Calculated properties

As measured, SiC (8-layer polytype, P63mc) has a size of the birefringence of 0.0377 (doped, at 584 nm, interference fringes in a prism). As measured, SiC (phase not stated) at ambient pressure has an electronic permittivity of 6.6 and a refractive index of 2.64 (at 632 nm). Within PBEsol, 8H-SiC in P63mc (at 6 GPa) is found to have a lowest zone-center optical phonon frequency (negative if imaginary) of 109.6 cm^-1, an average electronic part of the relative permittivity of 7.098, an orientationally averaged refractive index in the long-wavelength limit of 2.664 and an extraordinary minus ordinary refractive index of 0.040. Be2Zn3S4Se in I-4m2 was studied in r2SCAN+D4, where its lowest zone-center optical phonon frequency (negative if imaginary) equals 73.88 cm^-1, its average electronic part of the relative permittivity equals 5.380, its orientationally averaged refractive index in the long-wavelength limit equals 2.320 and its extraordinary minus ordinary refractive index equals 0.017. Within PET-OMat-S (machine-learned potential), Al3CuAg2 in Pm is found to have a lowest zone-center optical phonon frequency (negative if imaginary) of 73.08 cm^-1. Within MACE-MPA-0 (machine-learned potential), Co2WTa3 in Fmm2 ((001) in-plane biaxial strain of -0.75%) is found to have a lowest zone-center optical phonon frequency (negative if imaginary) of 90.22 cm^-1. Within HSE06+D3(BJ), NaVOCl4 in C2 (on the lattice of NaTaOCl4) is found to have a lowest zone-center optical phonon frequency (negative if imaginary) of -27.86 cm^-1. Within CAM-B3LYP+SOC, AgCsPo in P4/nmm ((001) in-plane biaxial strain of +1%) is found to have a lowest zone-center optical phonon frequency (negative if imaginary) of 24.20 cm^-1. Within HSE06, MoB3 in R-3m ((0001) in-plane biaxial strain of +2.4%) is found to have a lowest zone-center optical phonon frequency (negative if imaginary) of 251.9 cm^-1. Within PBEsol, TaAl2C3 in P-3m1 ((10-10) in-plane biaxial strain of +2%) is found to have a lowest zone-center optical phonon frequency (negative if imaginary) of 40.83 cm^-1. Within r2SCAN, La2CP3 in Imm2 is found to have a lowest zone-center optical phonon frequency (negative if imaginary) of -282.4 cm^-1. HfZrAg2 in P4mm was studied in MACE-MPA-0 (machine-learned potential) (remark: doubtful: it relaxed to a cell whose proportions differ from the given one's by over 8%), where its lowest zone-center optical phonon frequency (negative if imaginary) equals 109.5 cm^-1. Within MACE-MPA-0 (machine-learned potential), Ti3Nb2HfN6 in P312 is found to have a lowest zone-center optical phonon frequency (negative if imaginary) of 119.9 cm^-1. Within SevenNet-0+D3(BJ) (machine-learned potential), PNO2F6 in Cmmm is found to have a lowest zone-center optical phonon frequency (negative if imaginary) of 45.54 cm^-1.